Computed values

When Tl2Hg3Te4 (C2/c) is calculated with DFT-PBEsol, the formation energy from the elements is -0.2 eV/atom.

We ran DFT-r2SCAN on the cubic AuAgCs2 (321) surface (Fm-3m) and found that its surface formation energy is 0.2 J m⁻².

We ran DFT-r2SCAN on Cu3Si3B2 (P-1) and found that its volume is 13 Å³ per atom.

When hexagonal NbHf2Co2N5 (P6_3/mmc) is calculated with DFT-r2SCAN, the net magnetization is 0.0 μ_B/atom.

When monoclinic AlNaTe2 (C2) is calculated with DFT-r2SCAN, the shear modulus is 4 GPa and the Young modulus is 10 GPa.

We ran DFT-r2SCAN on orthorhombic Ni2Si (Pnma) and found that its formation energy from the elements is -0.5 eV/atom. In experiments on it, the formation enthalpy is -132 kJ/mol (anti-PbCl2 type, low-temperature form, 298 K).

When monoclinic IrLi2TeSe5 (P2_1/c) is calculated with DFT-r2SCAN, the ρ is 6.32 g/cm3, the decomposition energy (negative if stable) is 62 meV/atom, the cohesive energy of the solid is 3.37 eV/atom and the N(EF) is 0.39 per eV per atom.

We ran DFT-r2SCAN on triclinic Ti2BaSe5 (P-1) and found that its formation energy from the elements is -1.5 eV/atom.

We ran r²SCAN+rVV10 on the tetragonal Sn2ZnHgSb4 (100) surface (I-4) and found that its ionization potential (IP) is 4.9 eV.

We ran r²SCAN+U on hexagonal VIn3Fe2O9 (P6_3mc) and found that its ρ is 6.08 g/cm3 and its decomposition energy (negative if stable) is 44 meV/atom.

When the tetragonal Ga2Co2Fe2NbZr (100) surface (P-4m2) is calculated with r²SCAN+rVV10, the surface formation energy is 2.4 J m⁻².

We ran DFT-r2SCAN on orthorhombic BiMn6Ba4SbAs6 (Immm) and found that its maximum local moment m_max is 4.01 μB, its μ0M is 0.00 T, its magnitude of the spin polarisation P at the Fermi energy is 0.00 % and its energy of the lowest non-ferromagnetic order relative to the ferromagnetic state is -396 meV per magnetic atom.

When Sr7Al2Cr2Ti4Si2O17 (I4/mmm) is calculated with DFT-r2SCAN, the formation energy from the elements is -2.9 eV/atom.

We ran r²SCAN+U on cubic VO2 (F-43m) and found that its volume is 23 Å³ per atom. As measured, VO2 (P21/c) has a volume of 9.84 Å³/atom (diffraction).

When MnTiIrO6 (P42nm) is calculated with r²SCAN+U, the formation energy from the elements is -2.0 eV/atom.

We ran r²SCAN+rVV10 on orthorhombic In3SbS4 (Pnma) and found that its net magnetization is 0.0 μ_B/atom.